- CdGa₄P₄Se (R3m): PBEsol bulk modulus 77 GPa
- Ga₆As₅Sb (Pmm2): GFN1-xTB (tight binding) bulk modulus 57 GPa
- NaLaTe₂ (P3̄m1): PBEsol bulk modulus 27 GPa
- Ta4Cu3AgAl4 (P2/m): MACE-MPA-0 (machine-learned potential) bulk modulus 186 GPa
- CdAlBiSe (R3m): PBEsol bulk modulus 46 GPa
- KNa₂Au₃SbP (R3m): PET-OMat-S+D3(BJ) (machine-learned potential) bulk modulus 35 GPa
- ZrMo₂AlN₄ (P3m1): PBEsol bulk modulus 209 GPa
- AgCuScAlS4 (I-4): PBEsol bulk modulus 78 GPa
- BaRhCu₂ (R3̄m): PBEsol bulk modulus 72 GPa
- ordered ScSe₀.₇₅S₀.₂₅ (Pm3̄m): PBEsol bulk modulus 95 GPa
- Sc₃Ir₂Cu (Cmmm): PBEsol bulk modulus 149 GPa
- Mg2VI6 (P-31m): rVV10 bulk modulus 21 GPa
- ordered Cd₀.₅Hg₀.₅S₀.₂₅Se₀.₂₅Te₀.₅ (Cmm2): Stillinger-Weber (force field) bulk modulus 48 GPa
- VCu₃ (Pm3̄m): HSE06 bulk modulus 113 GPa
- NbVMo₂ (Fm3̄m): PET-OMAD-S (machine-learned potential) bulk modulus 207 GPa
- LaRh₂B₂O (I4/mmm): HSE06 bulk modulus 210 GPa
- ScCuGa₂ (R3̄m): PBEsol bulk modulus 93 GPa
- Ga7As2Sb5 (R3m): PET-OMAD-S+D3(BJ) (machine-learned potential) bulk modulus 55 GPa
- Ga₂Al₂BSb₅ (R3m): PET-OMAD-S (machine-learned potential) bulk modulus 55 GPa
- Ca6Pb2NF (Fm-3m): PBEsol bulk modulus 47 GPa
- SrLa₂SnO₆ (R3): PBEsol bulk modulus 105 GPa
- Tl₂SeBr₆ (I4/m): LDA bulk modulus 27 GPa
- Rb₂TaCl₆ (Fm3̄m): MACE-MPA-0 (machine-learned potential) bulk modulus 13 GPa
- TaRh2Al (I4/mmm): MACE-MPA-0 (machine-learned potential) bulk modulus 241 GPa
- NaCu3TiS4 (P-43m): PET-OMat-S (machine-learned potential) bulk modulus 55 GPa
- Au₂AsPO₈ (C2): PBEsol bulk modulus 28 GPa
- In₂PbICl₅ (P1): r2SCAN bulk modulus 11 GPa
- Al₂Se₂S (Cm): MACE-MPA-0+D3(BJ) (machine-learned potential) bulk modulus 40 GPa
- alpha-AlF₃: PBEsol bulk modulus 40 GPa; vs measured: bulk modulus = 53.06 GPa (powder, 295 K, diamond-anvil X-ray diffraction)
- Pt₂Ni₂CuRu₃ (Fmmm): PBEsol bulk modulus 277 GPa
- ordered In₀.₂Al₀.₈N (Imm2): PBEsol bulk modulus 185 GPa
- ordered Mo₀.₅W₁.₅Ta (P4/mmm): PBEsol bulk modulus 279 GPa